Calculated properties

Calculations on the gold bromide AuBr (Cmme, No. 67) with rVV10 yield a calculated density of 8.136 g/cm³, a mean distance to the closest neighbouring atom of 2.536 Å, a unit-cell edge length a of 5.910 Å, a b of 6.034 Å, a c lattice constant of 6.338 Å and a ⟨d⟩ from the Br site to its 2 NNs of 2.536 Å. Measurements on AuBr (phase not stated) find a density of 7.9 g/cm³. Calculations on MgScGaO4 (Imma) with PBEsol (remark: doubtful) yield a harmonic average of the effective mass of holes over crystal directions of 1.093 m_0. With PBEsol, we obtain for ordered Sc0.5Al0.5N (P3m1, No. 156) ((0001) biaxial strain, ε = -1.6%) a V/N of 12 Å^3/atom. Calculations on the copper nickel phosphide CuNiP (F-43m, No. 216) with PBEsol yield a resistivity ρ at 300 K of 7 uOhm cm. Calculations on the cadmium mercury zinc sulfide CdHgZn2S4 (R3m, No. 160) (under uniaxial strain of -1.5% in the [11-20] direction) with HSE06 yield a unit-cell edge length a of 3.999 Å, a c lattice constant of 39.65 Å, a calculated density of 5.247 g/cm³, a mean distance to the closest neighbouring atom of 2.411 Å, a shortest Hg–neighbor distance in the first coordination shell of 2.513 Å and a distance from mercury to the furthest atom in its first coordination sphere of 2.523 Å. With r2SCAN, we obtain for intermetallic Nb2Pd3 (Immm, No. 71) a unit-cell edge length a of 2.792 Å, a b of 3.996 Å, a c lattice constant of 14.21 Å, a calculated density of 10.58 g/cm³, a mean distance to the closest neighbouring atom of 2.771 Å and a shortest Nb–neighbor distance in the first coordination shell of 2.766 Å. Calculations on In2Bi2SO5 (P1, No. 1) with rev-vdW-DF2 (remark: doubtful: it includes the strain energy of another functional's geometry) yield an energy relative to the composition-weighted average of BiInO3 and BiInS3 in their R-3 forms of 49.40 meV atom⁻¹. Calculations on CrRbTeS (Cm, No. 8) with SCAN yield a computed band gap of 1.1 eV. With PBEsol, we obtain for intermetallic LiRhIn2 (Fm-3m, No. 225) a calculated density of 8.494 g/cm³, a mean distance to the closest neighbouring atom of 2.783 Å, a unit-cell edge length a of 6.427 Å and a ⟨d⟩ from the Rh site to its 8 NNs of 2.783 Å. Calculations on CaH2 (P42/mnm) with WC (remark: doubtful: it includes the strain energy of another functional's geometry) yield an energy relative to the Pnma phase of 156.9 meV atom⁻¹. Calculations on intermetallic NbAu (P4/mmm, No. 123) with LDA yield an average DOS within approximately ±0.2 eV of the Fermi level of 0.900 states/eV per atom and a mean Fermi speed of 5.322 10⁵ m/s. Calculations on intermetallic W3Ir (Pm-3n, No. 223) with SevenNet-0 (machine-learned potential) yield an arithmetic mean of the Voigt and Reuss shear moduli of 78.40 GPa, a polycrystalline Young's modulus (Hill) of 218.5 GPa, an elastic tensor component C11 of 560.0 GPa, an elastic tensor component C12 of 232.9 GPa, an elastic tensor component C44 of 45.55 GPa and a ν_H of 0.394. With optB88-vdW, we obtain for Mo2W2Te3S3Se2 (Pm, No. 6) (remark: doubtful: it includes the strain energy of another functional's geometry) an energy relative to the composition-weighted average of WMoS3Se and WMoTe3Se in their R3m forms of -2.377 meV atom⁻¹. With HLE17, we obtain for the niobium selenide Nb2Se3 (P2_1/m, No. 11) an average DOS within approximately ±0.2 eV of the Fermi level of 0.461 states/eV per atom. With WC, we obtain for the scandium gallium aluminum nitride Sc3GaAl2N6 (P-3m1, No. 164) (remark: doubtful: it includes the strain energy of another functional's geometry) an E_f of -1.7 eV/atom. Calculations on BaAlGaO4 (Cc) with PBEsol+D3 yield a computed band gap of 3.5 eV. Calculations on L12 InPt3 (Pm-3m, No. 221) with r²SCAN+SOC yield an average DOS within approximately ±0.2 eV of the Fermi level of 0.694 states/eV per atom and a mean Fermi speed of 3.596 10⁵ m/s. Calculations on the hafnium titanium germanide HfTiGe (Ima2, No. 46) with PBEsol yield a polycrystalline longitudinal sound velocity of 5.318 km/s, a v_t (polycrystal) of 3.195 km/s and a θ_D^el of 406.3 K. Calculations on HgAl2 (Fm-3m) with r2SCAN yield an average DOS within approximately ±0.2 eV of the Fermi level of 0.231 states/eV per atom and a mean Fermi speed of 10.64 10⁵ m/s. With PET-OMat-S (machine-learned potential), we obtain for the magnesium silver indium selenide Mg2AgInSe4 (I-42m, No. 121) ((100) biaxial strain, ε = +1.5%) a V/N of 28 Å^3/atom. With HSE06, we obtain for intermetallic Ta4Nb5 (P-3m1, No. 164) (remark: doubtful: it includes the strain energy of another functional's geometry) an E_f of 0.0 eV/atom. With PET-OMAD-S (machine-learned potential), we obtain for the cadmium oxide CdO (F-43m, No. 216) a V/N of 16 Å^3/atom. Experimentally, CdO (Fm-3m) has a volume of 12.95 Å³/atom (diffraction). Calculations on Al2BAs3 (P3m1) (at 1.5 GPa) with PBEsol yield a V/N of 19 Å^3/atom. With r2SCAN, we obtain for delafossite PdCoO2 (R-3m) (at 5 GPa) a resistivity ρ at 300 K of 4 uOhm cm. Measurements on PdCoO2 (delafossite, R-3m) at ambient pressure find a resistivity of 2.6 μΩ cm (in the basal plane, 300 K, transport). Calculations on ZrInZn2 (P4/mmm) with optB88-vdW (remark: doubtful) yield a mean Fermi speed of 5.811 10⁵ m/s. With r2SCAN, we obtain for Cd3Zn3S2Te4 (P3m1) (+2.25% shear strain between [1-100] and [0001]) a lowest optical-branch frequency at the BZ center (negative for an imaginary mode) of 19.92 cm-1. With HSE06, we obtain for CuAu-type IrNb (uniaxial ε_[100] = -1.5%, ε_⊥ = 0) (remark: without LO-TO splitting) a highest phonon wavenumber at q = 0 (without LO–TO splitting) of 218 cm-1. Calculations on ordered MgSe0.5S0.5 (P4/mmm, No. 123) (SL with (m, n) = (3, 3)) with r²SCAN+D4 yield a V/N of 19 Å^3/atom. Calculations on Pb5MgSSe5 (P2/m, No. 10) with PBEsol (remark: without LO-TO splitting) yield a highest phonon wavenumber at q = 0 (without LO–TO splitting) of 206 cm-1. With PET-OMat-S (machine-learned potential), we obtain for the gallium oxide GaO (Immm, No. 71) an average lattice thermal conductivity at 300 K of 10.12 W/(m K) and an isotropic average of the lattice thermal conductivity tensor at 300 K in the absence of isotopic disorder of 10.17 W/(m K). With PET-OMat-S (machine-learned potential), we obtain for CuLa2SbS5 (Ima2, No. 46) a lowest optical-branch frequency at the BZ center (negative for an imaginary mode) of -26.11 cm-1. Calculations on the niobium vanadium fluoride NbVF6 (I4/mmm, No. 139) (under uniaxial strain of -0.5% in the [110] direction) with PBEsol yield a unit-cell edge length a of 5.629 Å, a c lattice constant of 7.919 Å, a calculated density of 3.413 g/cm³, a mean distance to the closest neighbouring atom of 1.977 Å, a shortest Nb–neighbor distance in the first coordination shell of 1.988 Å and a distance from niobium to the furthest atom in its first coordination sphere of 2.006 Å.